Simulation summary

| Formula | Symmetry | System | Theory | Remark | Magnetization M [μB/atom] | observed |
|---|---|---|---|---|---|---|
| (110) B2 CoFe surface | - | 8.0 Å thick | DFT (PBE) | - | 2.25 | - |
| (110) Ru2CoSn surface | Fm-3m, cubic | 6.5 Å thick | DFT (PBEsol) | - | 0.51 | - |
| gamma-LiFeO2 | - | - | DFT (PBE) | not the ground state | 0.86 | - |
| (001) C2/c FeSiO3 clinopyroxene surface | - | 7.5 Å thick | r2SCAN+rVV10 | - | 0.80 | - |
| (100) CoCu surface | C2/m, monoclinic | 12.3 Å thick | DFT (PBE) | - | 0.83 | - |
| Ni | Fm-3m | (111) surface, 8.0 Å film | DFT (PBEsol) | - | 0.64 | - |
| brucite-type H2MnO2 | - | 2D sheet, 1-layer slab | rev-vdW-DF2 | not the ground state | 1.00 | - |
| (0001) FeCo2 surface | P-3m1, trigonal | 6.1 Å thick | PBE+D2 | - | 1.96 | - |
| tetrataenite (NiFe) | - | - | DFT (PBEsol) | - | 1.60 | NiFe (alloy, Fm-3m): saturation moment per atom 1.64 μB (magnetic induction) |
| L10 CoPd | - | - | rSCAN | - | 1.18 | CoPd (Fm-3m): saturation moment per atom 1.16 μB (extrapolated to 0 K and infinite field, magnetic induction) |
| (001) MnWO4 surface | P2/c, monoclinic | 10.0 Å thick | DFT (PBEsol) | - | 0.83 | - |
| (010) CoPt2Ni2 surface | Imm2, orthorhombic | 5.4 Å thick | DFT (PBEsol) | - | 0.82 | - |
| (100) TiBrCl surface | P4/nmm, tetragonal | 6.9 Å thick | DFT (PBE) | - | 0.67 | - |
| (110) CoNiCu surface | I4mm, tetragonal | 8.8 Å thick | DFT (PBE) | - | 0.79 | - |
| Pd2Ni3 | C2/m | (100) surface, 3.7 Å film | DFT (PBE) | - | 0.67 | - |
| (10-10) CrFeSb2 surface | P-3m1, trigonal | 3.4 Å thick | DFT (PBEsol) | - | 1.46 | - |
| B20 MnSi | P213 | - | DFT (PBE) | - | 0.49 | saturation moment per atom 0.2 μB (below Curie temperature) |
| (100) Fe2Ni3 surface | C2/m, monoclinic | 3.6 Å thick | DFT (PBEsol) | - | 1.58 | - |
| L12 Pt3Mn | - | - | WC | - | 1.06 | saturation moment per atom 1.01 μB (Cu3Au type, 0 K, ordered state) |
| ZrWC2 | - | (11-20) thin film, thickness ≈ 9 Å, indices referred to the ordered cell, Ti substituted for the outermost W | DFT (LDA) | - | 0.00 | - |
| NiP2SnSe6 | C2, monoclinic | 2D sheet, 2L | rev-vdW-DF2 | - | 0.16 | - |
| VAu4 | I4/m | - | DFT (PBEsol) | - | 0.36 | saturation moment per atom 0.2013 μB (pulsed-field magnetization) |
| CoIr | P4/mmm, tetragonal | - | DFT (PBE) | - | 0.63 | - |
| MnPd2Li | Fm-3m, cubic | - | PW91 | - | 1.10 | - |
| Fe3Sn | - | (0001) thin film, thickness ~8 Å, Ge replacing the outermost Sn atoms | DFT (PBEsol) | - | 1.69 | - |
| (11-20) CoAg surface | R-3m, rhombohedral | 8.1 Å thick | revPBE | - | 0.88 | - |
| Mn2ZnAl | P4/mmm, tetragonal | - | DFT (PBEsol) | - | 1.31 | - |
| MnFeB2 | - | (100) thin film, ~7 Å thick, indexed on the ordered crystal's axes | DFT (PBEsol) | - | 0.78 | - |
| LaCo3NiZn | P-6m2, hexagonal | - | DFT (PBE) | - | 0.61 | - |
| Mn2CoCuAl4 | Pmmm | - | DFT (PBE) | - | 0.53 | - |
| CdI2-type FeCl2 | - | 2D sheet, 1-layer slab | LDA (VWN) | - | 1.33 | - |
| Sr3CdIrO6 | R-3c, rhombohedral | - | DFT (PBEsol) | - | 0.09 | - |